First-principles data

potassium nickel carbide (K2NiC2) in P-3m1, no. 164 was studied in r2SCAN+rVV10, where its cell volume per atom equals 22 Å^3/atom. Within DFT (r2SCAN), sodium copper antimonide (NaCu4Sb2) in R-3m, no. 166 is found to have a cell volume per atom of 19 Å^3/atom. Within DFT (r2SCAN), SrUON2 in Imma, no. 74 is found to have a cell volume per atom of 15 Å^3/atom. Within DFT (r2SCAN), terbium copper sulfide (TbCuS2) in P2_1/c, no. 14 is found to have a cell volume per atom of 19 Å^3/atom. When it is measured, the volume is 18.56 Å³/atom (diffraction). silver zinc chloride (Ag2ZnCl6) in C222, no. 21 was studied in r2SCAN+rVV10, where its cell volume per atom equals 23 Å^3/atom. RaHCl in P4/nmm, no. 129 was studied in DFT (LDA), where its cell volume per atom equals 23 Å^3/atom. zinc diarsenide in I4_1/amd, no. 141 was studied in r2SCAN+rVV10, where its cell volume per atom equals 22 Å^3/atom. As measured, ZnAs2 (P21/c) has a volume of 23.29 Å³/atom (diffraction). Within hybrid DFT (HSE06), LaCd2SbO6 in R3, no. 146 is found to have a cell volume per atom of 14 Å^3/atom.